We ran r2SCAN+D3(BJ) on PbZnBr$_{2}$I$_{2}$ (space group C2/m) and found that its volume is 34 Å³ per atom. When Cd$_{3}$Hg$_{2}$Se$_{5}$ (space group I$\bar{4}$m2) is calculated with r²SCAN, the volume is 29 Å³ per atom. When LaGaAsF (space group P4/nmm) is calculated with r²SCAN, the volume is 21 Å³ per atom. We ran PET-OMat-S (machine-learned potential) on Ni$_{5}$Li (space group P4/mmm) and found that its volume is 11 Å³ per atom. We ran rVV10 on Te$_{4}$As$_{3}$PI$_{4}$ (space group P3m1) (ε_[1$\bar{1}$00] = +2.4%, uniaxial) and found that its volume is 33 Å³ per atom. When MgGeO$_{3}$ (space group P2$_{1}$/m) (+3.6% biaxial strain parallel to (001)) is calculated with rVV10, the volume is 13 Å³ per atom. Experiment gives unstrained MgGeO3 (C2/c) a volume of 10.88 Å³/atom (293 K, diffraction). When Y$_{4}$GePTe$_{2}$ (space group P2/m) is calculated with PET-OMat-S (machine-learned potential), the volume is 27 Å³ per atom. When Ga$_{4}$SnSb$_{2}$S (space group I$\bar{4}$2m) is calculated with GGA-PBEsol, the volume is 27 Å³ per atom. When Li$_{2}$TiF$_{6}$ (space group P$\bar{3}$1m) is calculated with r²SCAN, the volume is 10 Å³ per atom. Experimentally, Li2TiF6 (P42/mnm) has a volume of 10.64 Å³/atom (diffraction). When SnSe$_{2}$ (space group Fd$\bar{3}$m) is calculated with r²SCAN, the volume is 27 Å³ per atom. As measured, SnSe2 (P-3m1) has a volume of 25.73 Å³/atom (diffraction). When Mg$_{4}$ZrSnO$_{8}$ (space group P2/m) is calculated with r²SCAN, the volume is 11 Å³ per atom. We ran HSE on MgHg2MnTe4 (space group P-4m2) (remark: not the ground state) and found that its volume is 34 Å³ per atom.